Calculated properties

According to HSEsol, KVWO6 (Cc, monoclinic) has a volume of 14.6 Å³ per atom. At the r2SCAN+U level, Li2NiHfO4 (P2/m) shows a largest atomic moment of 1.68 μB, a magnetisation of 0.00 T and a lead of parallel spins over the best other order of -3 meV per magnetic atom. At the r2SCAN+U level, LiMg2O2F (P-3m1, trigonal) shows a formation energy of -2.85 eV per atom. At the DFT-r2SCAN level, HBO2 (P21/c, monoclinic) shows a calculated least direct gap of 7.13 eV. According to DFT-r2SCAN, BaGa3AlThN6 (P1, triclinic) has a shear modulus of 60 GPa and a Young's modulus of 159 GPa. At the DFT-HSE06 level, Si4C4O (P-3m1, trigonal) (temperature: 300) shows a lattice thermal conductivity along c at 300 K by the Boltzmann equation in HSE06 of 148.36 W/(m K). At the DFT-r2SCAN level, Sc2TiN3 (P-3m1, trigonal) shows a formation energy of -2.10 eV per atom. According to DFT-r2SCAN, Al4C3 (P-3m1, trigonal) has a volume of 11.4 Å³ per atom. In experiments on Al4C3 (R3m), the volume is 11.39 Å³/atom (diffraction). At the DFT-HSE06 level, BeSiP2 (I-42d, tetragonal) shows a calculated band gap of 1.85 eV. According to DFT-r2SCAN, Cu3SeS2 (Cmc21, orthorhombic) has a net magnetic moment of 0.00 μB per atom. According to DFT-r2SCAN, MgZr2Te3 (R3m, rhombohedral) has a net magnetic moment of 0.00 μB per atom. At the DFT-r2SCAN level, NaCaTa2O6 (Pmn21) shows a shear modulus of 94 GPa and a Young's modulus of 238 GPa. At the the RPA on formation and cohesion (on r2SCAN's orbitals) level, orthorhombic Co2P (remark: from ferromagnetic hcp Co) shows a formation energy by the RPA of -0.36 eV per atom. Experiment gives Co2P (Pnma) a formation enthalpy of -187.4 kJ/mol (rhomb, 298 K). At the DFT-r2SCAN level, TiTa5Re4 (P4/mmm, tetragonal) shows a formation energy of -0.46 eV per atom. According to r2SCAN, of the electrons alone, at long wavelengths, hexagonal perovskite BaLa4Ti4O15 has a birefringence of 0.116 and a refractive index of 2.362. According to r2SCAN+rVV10, cubic Li3Bi has a formation energy of -0.62 eV per atom. Measurements on it find a formation enthalpy of -232.3 kJ/mol. At the DFT-r2SCAN level, ScTaCN (R3m, rhombohedral) shows a volume of 11.3 Å³ per atom. At the r2SCAN+D4 level, RhTe (R-3m, rhombohedral) shows a net magnetic moment of 0.00 μB per atom. According to DFT-r2SCAN, CaAu2 (Imma, orthorhombic) has a resistivity at 300 K of a square wire 8 nm wide in r2SCAN of 21.9 μΩ cm. At the DFT-r2SCAN level, Be3Sn2P4Se (F222, orthorhombic) shows a bulk modulus of 79 GPa. At the DFT-r2SCAN level, CuAgP4 (P-1, triclinic) shows a bulk modulus of 84 GPa. At the HSE06, of the electrons alone, at long wavelengths level, HfNb4O8 (P63/mmc, hexagonal) shows a birefringence of 1.197 and a refractive index of 2.982. According to DFT-HSE06, Li2MgGeTe4 (I-4, tetragonal) has a calculated band gap of 1.91 eV. At the DFT-HSE06 level, BaSrPbSi3O9 (P-1, triclinic) (temperature: 300) shows a lattice thermal conductivity in HSE06 at 300 K in the best direction of 2.41 W/(m K), a mean lattice thermal conductivity with one isotope of each element at 300 K by the Boltzmann equation in HSE06 of 1.65 W/(m K), a share of the heat-carrying phonons' scattering that is by four-phonon collisions at 300 K by the Boltzmann equation in HSE06 of 9.1 %, a free path beyond which half of the heat is carried at 300 K by the Boltzmann equation in HSE06 of 27.8 nm, a lattice thermal conductivity along a at 300 K by the Boltzmann equation in HSE06 of 1.78 W/(m K) and a lattice thermal conductivity along b at 300 K by the Boltzmann equation in HSE06 of 1.16 W/(m K). At the Boltzmann equation in r2SCAN+rVV10 level, Rb3KGa4O8 (P212121, orthorhombic) (temperature: 200) shows a mean lattice thermal conductivity at 200 K by the Boltzmann equation in r2SCAN of 1.23 W/(m K), a mean width of the phonons, as a share of their frequency, at 200 K by the Boltzmann equation in r2SCAN of 3.66 % and a share of the lattice thermal conductivity that is tunnelling between modes at 200 K by the Boltzmann equation in r2SCAN of 46.72 %. At the DFT-r2SCAN level, ZnMnSe2 (I-42d, tetragonal) shows a net magnetic moment of 0.00 μB per atom. According to r2SCAN+rVV10, SiSF8(110) (P-4, tetragonal) has a surface energy of 0.07 J/m². According to DFT-r2SCAN, NaInS2 (R-3m, rhombohedral) has a shear modulus of 33 GPa and a Young's modulus of 82 GPa. According to anisotropic Eliashberg theory in r2SCAN, La3Pd4 (R-3, rhombohedral) (spin-orbit: if heavy) has a superconducting temperature by anisotropic Eliashberg theory in r2SCAN, with any correction for spin-orbit coupling of 0.6 K. At the r2SCAN+U+rVV10 level, TlMnBr3 (Cmcm) shows a calculated band gap of 3.43 eV. At the DFT-PBEsol level, rock-salt DyAs shows a bulk modulus of 85 GPa. At the PBE0 level, LuSc3O6 (Ia-3, cubic) shows a net magnetic moment of 0.00 μB per atom.